Computed values

When Cr3B4 in Immm is calculated with rev-vdW-DF2, the volume is 8 Å³ per atom. When it is measured, the volume is 8.20 Å³/atom (diffraction).
When Li$_2$WO$_3$(TeO$_3$) in P2$_1$/c, no. 14 is calculated with r2SCAN, the calculated least direct gap is 4.01 eV.